Computed values

## Li2 Rb2 Se1 Te1 [Imma]
r²SCAN results
remark: without LO-TO splitting
highest zone-center phonon frequency: 338 cm-1

## hexagonal gallium(III) nitride
PBE0 results
volume: 11.4 Å³/atom
expt.: volume = 11.52 Å³/atom (diffraction)

## Mo2 Pt1 Ti1 [Ama2]
HSE06 results
remark: doubtful: it includes the strain energy of another functional's geometry
formation energy: -0.37 eV/atom

## Zr5Zn [P4/mmm]
MACE-MPA-0 (machine-learned potential) results
shear modulus (Hill average): 25.38 GPa
Young's modulus (Hill average): 69.66 GPa
elastic constant C11: 128.2 GPa
elastic constant C12: 55.20 GPa
elastic constant C13: 88.06 GPa
elastic constant C33: 100.5 GPa

## Au3 Zr2 [P4/nmm]
PBEsol results
remark: without LO-TO splitting
highest zone-center phonon frequency: 221 cm-1

## Al3 As4 Sb1 [P3m1]
SOGGA results
lowest optical phonon at the zone centre (negative if imaginary): -27.51 cm⁻¹

## As2 Pd2 Y1 [P3̄m1], lattice parameters set to YCu₂As₂ values
r²SCAN results
resistivity from phonons at 300 K (in the basal plane): 24.23 μΩ cm
resistivity from phonons at 300 K (along c): 24.43 μΩ cm
electron-phonon coupling constant λ: 0.455
electrons' mean free path at 300 K: 6.346 nm

## Al2 S1 Se3 Tl2 [P3m1]
optPBE-vdW results
remark: doubtful: the gap is so narrow that the bands may be crossed or inverted
theoretical smallest direct gap: 1.285 eV

## scandium sesquisulfide (Sc₂S₃) [C2/c]
HSE06 results
volume: 21.2 Å³/atom

## Al1 C4 Hf2 Nb1 [Pmmm]
r²SCAN results
formation energy: -0.61 eV/atom

## Hg1 Mg3 O4 [Pmmm]
r²SCAN results
mean electron effective mass: 0.26 m_e

## Ba1 Cu2 Sb2 [P4/nmm]
HISS results
theoretical band gap: 0.00 eV